1. Zn₈S₇Se (space group P3m1, No. 156): rev-vdW-DF2 (remark: doubtful: it includes the strain energy of another functional's geometry) E_f -0.87 eV atom⁻¹
2. Au6LiAgZn4 (space group I4/mmm): r²SCAN E_f -0.26 eV atom⁻¹
3. Ru₂MnAs (space group Fm-3m, No. 225): OFR2 E_f -0.12 eV atom⁻¹
4. SnCuY (space group P4/nmm, No. 129): r²SCAN E_f -0.65 eV atom⁻¹
5. ZnIr₂V (space group P4/mmm, No. 123): MACE-MPA-0 (machine-learned potential) E_f -0.40 eV atom⁻¹
6. TaPt2Se2S3Te (space group Cm): rVV10 E_f -0.50 eV atom⁻¹
7. Al₄PtCo₃ (space group R3, No. 146): GGA-PBEsol E_f -0.58 eV atom⁻¹
8. Ag₅Pt (space group P-6m2, No. 187): GGA-PBEsol E_f 0.00 eV atom⁻¹
9. RuTi (space group P4/mmm, No. 123): TPSS E_f -0.76 eV atom⁻¹ [measured: RuTi (Pm-3m): formation enthalpy -154 kJ/mol (calorimetry)]
10. Sr2ZnCdO2Te2 (space group Cm): HSE E_f -1.65 eV atom⁻¹
11. ZnBeSe₂ (space group R-3m, No. 166): LDA E_f -0.35 eV atom⁻¹
12. Mg6NiPtPd4 (space group I4/mmm): GGA-PBEsol E_f -0.62 eV atom⁻¹
13. In3GaTeS3 (space group Pm): r2SCAN+D3(BJ) E_f -0.63 eV atom⁻¹
14. GaInCuAuTeSe₃ (space group P1, No. 1): PET-OMat-S (machine-learned potential) E_f -0.35 eV atom⁻¹
15. Al2InB2As5 (space group Cm): LDA E_f -0.08 eV atom⁻¹
16. Sn₂Cd₂S₃Te (space group Amm2, No. 38): r2SCAN+rVV10 (remark: doubtful: it relaxed to a cell whose proportions differ from the given one's by over 8%) E_f -0.43 eV atom⁻¹